Computed values

Hf2ZrS6 [No. 148]; PBE+D3(BJ); calculated band gap: 0.78 eV
TiNbO4 [I-4m2], +2.4% biaxial strain in the (001) plane; LDA; calculated band gap: 0.00 eV
TaNbW2C4 [No. 10], under biaxial strain of +1% in the (100) plane; r²SCAN; calculated band gap: 0.00 eV
NbSiO4 [No. 109], lattice fixed to that of SiGeO4; r²SCAN (remark: doubtful: a missing or small moment may come from starting with too little spin, or none); calculated band gap: 0.00 eV
zincblende Si0.5Ge0.5; GW (G0W0@PBE); calculated band gap: 1.01 eV; vs measured: Si0.5Ge0.5 (alloy, amorphous): optical gap 1.43 eV (film, hydrogenated a-Si,Ge:H, about 50 at.% Ge, magnetron sputtered, Tauc plot)
Cr2OSe [No. 115], spin-unpolarized; LDA+U; calculated band gap: 0.00 eV
CuAu-ordered GaP0.5As0.5 [No. 115], lattice fixed to that of Al2PAs; HSE03; calculated band gap: 1.74 eV; vs measured: unstrained GaP0.5As0.5 (alloy, F-43m): band gap 2.0 eV (300 K)
CuGaAsCl [I212121]; GGA-PBE; calculated band gap: 0.21 eV
GeBiSb3Te7 [P3m1], +1.5% biaxial strain in the (0001) plane; PBE0@PBE (remark: doubtful: the step to a band edge, which was taken from another method's bands, may not hold here); calculated band gap: 0.97 eV
Ga5PAs4 [I-4], -0.75% biaxial strain in the (001) plane; PBE0; calculated band gap: 1.98 eV; vs measured: unstrained GaP0.2As0.8 (alloy, F-43m): band gap 1.65 eV (300 K, direct, electroreflectance)
MgIn2GeO6 [No. 187]; HSE06@PBE; calculated band gap: 1.48 eV
HfZrTiSiO8 [No. 3]; GGA-PBEsol; calculated band gap: 2.66 eV
CSi9 [I-4]; GGA-PBEsol; calculated band gap: 0.65 eV
In2AlN3 [No. 36], under biaxial strain of -2.4% in the (100) plane; HSE; calculated band gap: 2.04 eV
Sn4S2SeTe [Pm], +1% biaxial strain in the (100) plane, other dimensions held; PBE0@PBE; calculated band gap: 1.55 eV
BaMg2Bi2 [No. 164]; HSE06@PBE; calculated band gap: 1.06 eV
SD-Li2PNO2; GGA-PBEsol; calculated band gap: 5.73 eV
As, sheet, +3% uniaxial strain in its plane, at right angles to a shortest lattice vector; LDA; calculated band gap: 0.16 eV
TaNb2CN2 [No. 12], under an applied pressure of 8 GPa; GGA-PBEsol; calculated band gap: 0.00 eV
ordered GeSe0.5Te0.5, 2D form, uniaxial strain of +2% in the sheet plane, transverse to the shortest primitive vector, no Poisson relaxation; LDA+SOC; calculated band gap: 0.66 eV
NiAs-type CrSb, uniaxially strained by -1% along [11-20]; GGA-PBE; calculated band gap: 0.00 eV; vs measured: unstrained CrSb (P63/mmc): band gap 0 eV (a metal, no gap)
Mo3ReS5Se3 [No. 6], under biaxial strain of +0.75% in the (001) plane; PBE+D3(BJ); calculated band gap: 0.00 eV
KSnAs [P63mc]; LDA+SOC; calculated band gap: 0.23 eV; vs measured: optical gap 0.65 eV (from a Tauc plot for an indirect gap, at an unstated temperature, by diffuse reflectance)
rocksalt GaN [No. 225]; HSE; calculated band gap: 1.87 eV; vs measured: GaN (phase not stated): band gap 3.4 eV (direct, approximate)